DFT results

BiAg₂O₃ [Pc] / r²SCAN / Hill-averaged shear modulus G_H: 12.37 GPa / isotropic Young's modulus in the Voigt–Reuss–Hill (VRH) scheme: 35.75 GPa / Poisson's ratio (Hill): 0.445 / longitudinal sound velocity v_l (polycrystalline): 3.818 km/s / v_t (polycrystal): 1.199 km/s / Debye temperature (elastic): 164.1 K
ordered Zn₀.₅Cd₀.₅As₂ [F222] / GGA-PBEsol / Hill-averaged shear modulus G_H: 24.47 GPa / isotropic Young's modulus in the Voigt–Reuss–Hill (VRH) scheme: 63.09 GPa / Poisson's ratio (Hill): 0.289 / longitudinal sound velocity v_l (polycrystalline): 3.765 km/s / v_t (polycrystal): 2.050 km/s / Debye temperature (elastic): 240.5 K
Ag₃Cu₅Pd [Imm2] / EAM (force field) / Hill-averaged shear modulus G_H: 20.40 GPa / isotropic Young's modulus in the Voigt–Reuss–Hill (VRH) scheme: 57.96 GPa / maximum phonon frequency at Γ (simulation cell): 199.4 1/cm / mixing energy relative to PdCu₈ and PdAg₈ in the I4/mmm structure: 47.59 meV per atom / Poisson's ratio (Hill): 0.421 / longitudinal sound velocity v_l (polycrystalline): 3.930 km/s
AuRb₃KBr₂Cl [Pm] / r²SCAN / Hill-averaged shear modulus G_H: 7.19 GPa / isotropic Young's modulus in the Voigt–Reuss–Hill (VRH) scheme: 18.48 GPa / mixing energy relative to Rb₄AuBr₂Cl and K₄AuBr₂Cl in the P2/m structure: 4.343 meV per atom / Poisson's ratio (Hill): 0.285 / longitudinal sound velocity v_l (polycrystalline): 2.556 km/s / v_t (polycrystal): 1.403 km/s
Ni₃Co₂Rh₂Ir [Fmmm] / MACE-MPA-0 (machine-learned potential) / Hill-averaged shear modulus G_H: 119.0 GPa / isotropic Young's modulus in the Voigt–Reuss–Hill (VRH) scheme: 305.7 GPa / maximum phonon frequency at Γ (simulation cell): 259.2 1/cm / mixing energy relative to IrRh₂Ni₅ and IrRh₂Co₅ in the I4/mmm structure: 2.455 meV per atom / Poisson's ratio (Hill): 0.285 / longitudinal sound velocity v_l (polycrystalline): 5.854 km/s
SbAt₃ [R-3] / r2SCAN+D3(BJ) / Hill-averaged shear modulus G_H: 7.28 GPa / isotropic Young's modulus in the Voigt–Reuss–Hill (VRH) scheme: 18.34 GPa / elastic stiffness c11: 26.84 GPa / elastic stiffness c12: 7.86 GPa / elastic stiffness c13: 6.61 GPa
Ag₂Si₄Bi₅As [P1] / PET-OMAD-S (machine-learned potential) / Hill-averaged shear modulus G_H: 8.23 GPa / isotropic Young's modulus in the Voigt–Reuss–Hill (VRH) scheme: 22.10 GPa / maximum phonon frequency at Γ (simulation cell): 324.8 1/cm / mixing energy relative to AgSi₂As₃ and AgSi₂Bi₃ in the Cc structure: 2.504 meV per atom / Poisson's ratio (Hill): 0.343 / longitudinal sound velocity v_l (polycrystalline): 2.203 km/s
mercuric selenide [Cmc2₁] / vdW-DF2 / Hill-averaged shear modulus G_H: 9.19 GPa / isotropic Young's modulus in the Voigt–Reuss–Hill (VRH) scheme: 25.20 GPa / Poisson's ratio (Hill): 0.372 / longitudinal sound velocity v_l (polycrystalline): 2.576 km/s / v_t (polycrystal): 1.164 km/s / Debye temperature (elastic): 120.3 K [measured: HgSe (F-43m): shear modulus = 14.8 GPa (isotropic average of measured elastic constants), Poisson's ratio = 0.361 (isotropic average of measured elastic constants), Debye temperature = 151 K]
Zn₅Pd₂ [P4/mbm] / MACE-MPA-0 (machine-learned potential) / Hill-averaged shear modulus G_H: 39.17 GPa / isotropic Young's modulus in the Voigt–Reuss–Hill (VRH) scheme: 104.0 GPa / elastic stiffness c11: 167.6 GPa / elastic stiffness c12: 75.69 GPa / elastic stiffness c13: 56.77 GPa / elastic stiffness c33: 193.9 GPa
Cu₂MgSiSTe₃ [Cm] / PET-OMAD-S+D3(BJ) (machine-learned potential) / Hill-averaged shear modulus G_H: 20.56 GPa / isotropic Young's modulus in the Voigt–Reuss–Hill (VRH) scheme: 55.65 GPa / Poisson's ratio (Hill): 0.353 / longitudinal sound velocity v_l (polycrystalline): 4.182 km/s / v_t (polycrystal): 1.991 km/s / Debye temperature (elastic): 231.8 K
Co₃FeTi₁₂ [C2/m] / EAM (force field) / Hill-averaged shear modulus G_H: 30.87 GPa / isotropic Young's modulus in the Voigt–Reuss–Hill (VRH) scheme: 85.34 GPa / maximum phonon frequency at Γ (simulation cell): 328.5 1/cm / Poisson's ratio (Hill): 0.382 / longitudinal sound velocity v_l (polycrystalline): 5.559 km/s / v_t (polycrystal): 2.429 km/s
CoCuK₂H₆ [P-3m1] / GGA-PBEsol / Hill-averaged shear modulus G_H: 16.82 GPa / isotropic Young's modulus in the Voigt–Reuss–Hill (VRH) scheme: 42.49 GPa / elastic stiffness c11: 46.24 GPa / elastic stiffness c12: 14.67 GPa / elastic stiffness c13: 1.58 GPa
Pd₂Co₈Fe₃ [C2/m] / SevenNet-0 (machine-learned potential) / Hill-averaged shear modulus G_H: 54.91 GPa / isotropic Young's modulus in the Voigt–Reuss–Hill (VRH) scheme: 149.8 GPa / maximum phonon frequency at Γ (simulation cell): 265.9 1/cm / Poisson's ratio (Hill): 0.364 / longitudinal sound velocity v_l (polycrystalline): 5.268 km/s / v_t (polycrystal): 2.435 km/s
Zn₂Cd₂Se₃Te [C2] / PET-OMAD-S (machine-learned potential) / Hill-averaged shear modulus G_H: 19.69 GPa / isotropic Young's modulus in the Voigt–Reuss–Hill (VRH) scheme: 52.53 GPa / Poisson's ratio (Hill): 0.334
ordered Mg₀.₅Zn₂.₅Hf₂ [P4/mmm] / PET-MAD-S 1.6 (machine-learned potential) (remark: doubtful: it relaxed to a cell whose proportions differ from the given one's by over 8%) / Hill-averaged shear modulus G_H: 30.99 GPa / isotropic Young's modulus in the Voigt–Reuss–Hill (VRH) scheme: 84.08 GPa / elastic stiffness c11: 132.3 GPa / elastic stiffness c12: 71.54 GPa / elastic stiffness c13: 92.75 GPa / elastic stiffness c33: 102.0 GPa
Ir2CoAl [P3m1] / r²SCAN (remark: doubtful) / Hill-averaged shear modulus G_H: 138.8 GPa / isotropic Young's modulus in the Voigt–Reuss–Hill (VRH) scheme: 350.4 GPa / elastic stiffness c11: 476.5 GPa / elastic stiffness c12: 143.4 GPa / elastic stiffness c13: 127.4 GPa / elastic stiffness c33: 462.7 GPa
Zn₃Mg₄ [P6₃/m] / MACE-MPA-0 (machine-learned potential) / Hill-averaged shear modulus G_H: 15.35 GPa / isotropic Young's modulus in the Voigt–Reuss–Hill (VRH) scheme: 41.04 GPa / elastic stiffness c11: 58.80 GPa / elastic stiffness c12: 33.52 GPa / elastic stiffness c13: 31.04 GPa / elastic stiffness c33: 68.12 GPa
Al₄CoRh₂Ir [R-3m] / SevenNet-0 (machine-learned potential) / Hill-averaged shear modulus G_H: 35.37 GPa / isotropic Young's modulus in the Voigt–Reuss–Hill (VRH) scheme: 100.1 GPa / elastic stiffness c11: 267.5 GPa / elastic stiffness c12: 166.7 GPa / elastic stiffness c13: 151.8 GPa / elastic stiffness c33: 277.6 GPa
La2Ru5Si4 [Fmmm] / PET-OMat-S (machine-learned potential) / Hill-averaged shear modulus G_H: 72.07 GPa / isotropic Young's modulus in the Voigt–Reuss–Hill (VRH) scheme: 185.2 GPa / Poisson's ratio (Hill): 0.285
Ga₂Ti₆C [Fm-3m] / PET-OMat-S (machine-learned potential) / Hill-averaged shear modulus G_H: 37.64 GPa / isotropic Young's modulus in the Voigt–Reuss–Hill (VRH) scheme: 102.8 GPa / elastic stiffness c11: 146.3 GPa / elastic stiffness c12: 117.8 GPa / elastic stiffness c44: 70.55 GPa / Poisson's ratio (Hill): 0.365
Al₃FeSc₄ [P4/mmm] / SevenNet-0 (machine-learned potential) / Hill-averaged shear modulus G_H: 19.77 GPa / isotropic Young's modulus in the Voigt–Reuss–Hill (VRH) scheme: 55.00 GPa / elastic stiffness c11: 109.8 GPa / elastic stiffness c12: 71.15 GPa / elastic stiffness c13: 77.50 GPa / elastic stiffness c33: 89.30 GPa
NbTi₂P [Cmcm] / MACE-MPA-0 (machine-learned potential) / Hill-averaged shear modulus G_H: 67.57 GPa / isotropic Young's modulus in the Voigt–Reuss–Hill (VRH) scheme: 179.3 GPa / maximum phonon frequency at Γ (simulation cell): 314.1 1/cm / Poisson's ratio (Hill): 0.327 / longitudinal sound velocity v_l (polycrystalline): 6.679 km/s / v_t (polycrystal): 3.385 km/s
TaRh2Ni [I4/mmm] / MACE-MPA-0 (machine-learned potential) / Hill-averaged shear modulus G_H: 94.77 GPa / isotropic Young's modulus in the Voigt–Reuss–Hill (VRH) scheme: 249.4 GPa / elastic stiffness c11: 305.3 GPa / elastic stiffness c12: 195.3 GPa / elastic stiffness c13: 182.0 GPa / elastic stiffness c33: 299.7 GPa
In5P4As [I-4] / PET-OMat-S (machine-learned potential) / Hill-averaged shear modulus G_H: 30.31 GPa / isotropic Young's modulus in the Voigt–Reuss–Hill (VRH) scheme: 76.99 GPa / elastic stiffness c11: 89.46 GPa / elastic stiffness c12: 35.15 GPa / elastic stiffness c13: 42.71 GPa / elastic stiffness c33: 82.47 GPa